DFT results

With r²SCAN, we obtain for orthorhombic GdMnO3 a volume per atom of 12 Å3/atom. In the lab, it shows a volume of 11.59 Å³/atom (diffraction).

With r²SCANh, we obtain for tetragonal Hf2O6Ti (P42/mnm) a net spin moment of 0.0 Bohr magnetons per atom.

Calculations on the (312) surface of V6RhCu (Pm-3) with r²SCAN yield a work function of 4.1 eV.

Calculations on hexagonal Mg5Rh2 (P63/mmc) with GGA-PBEsol yield a bulk modulus B of 76 GPa.

Calculations on the (100) surface plane of cubic Nb4O12Sr3 (Im-3m) with r²SCAN yield a γ_surf of 1.1 J/m^2.

With r²SCAN+U+rVV10, we obtain for monoclinic Cu2FO4P (C2/c) a calculated electronic band gap of 2.3 eV.

Calculations on Y3SbO7 (Cmcm) with r²SCAN yield a crystal density of 5.72 g/cm^3, an energy relative to competing phases of -53 meV/atom and an atomization energy per atom of 6.41 eV atom⁻¹.

Calculations on monoclinic HfN6Ti5 (C2/m) with r²SCAN yield a shear modulus of elasticity of 188 GPa and an elastic modulus (E) of 462 GPa.